Calculated properties

We ran PBEsol on Ni<sub>2</sub>FeMn (space group I-4m2, No. 119) (uniaxial [100] strain of -1.5%) (remark: not the ground state; doubtful: the cells may be in different spin or electronic states, so their differences needn't come from the stated change) and found that its density of electronic states g(E) within roughly 0.2 eV on either side of the Fermi level is 0.952 states/eV per atom, its average Fermi velocity is 2.391 10⁵ m/s, its spin polarization around the Fermi energy is -20.88 %, its maximum site-projected spin moment is 3.023 Bohr magnetons, its energy difference ΔE with respect to the unstrained lattice is 6.425 meV/atom and its applied uniaxial stress (σ > 0 for tension) is -1.780 GPa.
When Ba<sub>2</sub>PTaO<sub>6</sub> (space group P4/mmm, No. 123) is calculated with r2SCAN, the density of electronic states g(E) within roughly 0.2 eV on either side of the Fermi level is 0.045 states/eV per atom.
When Ga4SeTe5 (space group Cm) is calculated with rev-vdW-DF2, the mean distance between the gallium site and the 5 closest atoms is 2.808 angstrom.
We ran PBE on InGaAl2O6 (space group Cm) (-1% uniaxial strain along [100]) and found that its length of lattice vector a is 11.34 angstrom, its b-axis lattice constant is 3.173 angstrom, its lattice constant c is 6.805 angstrom, its ρ is 4.810 g/cm³, its nearest-neighbor distance averaged over all atoms is 1.850 angstrom and its shortest center-to-vertex distance in the O coordination polyhedron is 1.747 angstrom.
In experiments on Ir (Fm-3m), the volume is 14.15 Å³/atom (diffraction). We ran PBEsol on iridium (Ir) (space group P6<sub>3</sub>/mmc, No. 194) and found that its mean atomic volume is 14.1 Å³ per atom.
As measured, TiN (Fm-3m) has a shear modulus of 176.2 GPa, a Young's modulus of 345 GPa, a C11 of 625 GPa (cubic) and a C12 of 165 GPa (cubic). We ran rev-vdW-DF2 on rock-salt TiN (space group Fm-3m) and found that its density of electronic states g(E) within roughly 0.2 eV on either side of the Fermi level is 0.421 states/eV per atom, its average Fermi velocity is 7.040 10⁵ m/s, its shear modulus (VRH average) is 194.7 GPa, its Hill-averaged Young's modulus is 476.8 GPa, its c<sub>11</sub> is 616.7 GPa and its c<sub>12</sub> is 124.0 GPa.
We ran HSE06@PBE on a sheet of ZrTe2I2 and found that its electron affinity χ is 3.81 eV.
We ran MACE-MPA-0 (machine-learned potential) on zinc telluride (ZnTe) (uniaxial [110] strain of -4.5%) and found that its energy difference ΔE with respect to the unstrained lattice is 11.40 meV/atom and its applied uniaxial stress (σ > 0 for tension) is -2.730 GPa.
When Ta<sub>2</sub>HfV<sub>2</sub>C<sub>5</sub> (space group Immm, No. 71) (biaxial ε<sub>∥</sub> = -1.6%, (010) plane) is calculated with r2SCAN, the mean atomic volume is 10.3 Å³ per atom.
We ran r2SCAN on In4Al2P3Sb3 (space group Cm) (+2.4% uniaxial strain along [100]) and found that its theoretical bandgap is 0.20 eV.
When FeNa<sub>6</sub>B<sub>4</sub>O<sub>10</sub> (space group P-1, No. 2) is calculated with PBE+U, the length of lattice vector a is 3.860 angstrom, the b-axis lattice constant is 7.734 angstrom and the lattice constant c is 10.36 angstrom.
We ran PBEsol on NiHfGe<sub>2</sub>Si<sub>2</sub> (space group C2, No. 5) (5 GPa) and found that its density of electronic states g(E) within roughly 0.2 eV on either side of the Fermi level is 0.530 states/eV per atom.